Computed values

1. ordered LaTe0.5S0.5 in R-3m, no. 166: r2SCAN+rVV10+SOC volume per atom 29.3 A^3/atom
2. TiSiO4 in Cmmm, no. 65, at 20 GPa: vdW-DF3-opt1 volume per atom 8.6 A^3/atom
3. WGe in P2_13, no. 198, -4.5% uniaxial strain along [111]: DFT-PBEsol volume per atom 14.9 A^3/atom
4. MoTi2Nb2Ta in Cmmm, no. 65: MACE-MPA-0 (machine-learned potential) volume per atom 17.3 A^3/atom
5. BP in P-6m2, no. 187: r2SCAN+rVV10 volume per atom 16.4 A^3/atom [experiment: BP (F-43m): volume 11.77 Å³/atom (diffraction)]
6. RuVSi in I4mm, no. 107: TM volume per atom 12.7 A^3/atom
7. NiCaF6 in R-3, no. 148, +1.5% uniaxial strain along [1-100]: DFT (LDA) volume per atom 11.2 A^3/atom
8. Al3Ga2InP6 in P3m1, no. 156: DFT-PBEsol volume per atom 21.1 A^3/atom
9. ordered Ge0.25Si0.75 in P3m1, no. 156, -1.2% biaxial strain in the (0001) plane: PET-OMAD-S (machine-learned potential) volume per atom 20.2 A^3/atom
10. In3Al3Fe4Mn2 in I4/mmm, no. 139: DFT-HSE06 volume per atom 16.5 A^3/atom
11. rock-salt InSe in Fm-3m, +1% uniaxial strain along [001]: PET-OMAD-S (machine-learned potential) volume per atom 24.6 A^3/atom
12. Ga3In2AgS4Se4 in P2, no. 3: DFT-HSE06 volume per atom 25.3 A^3/atom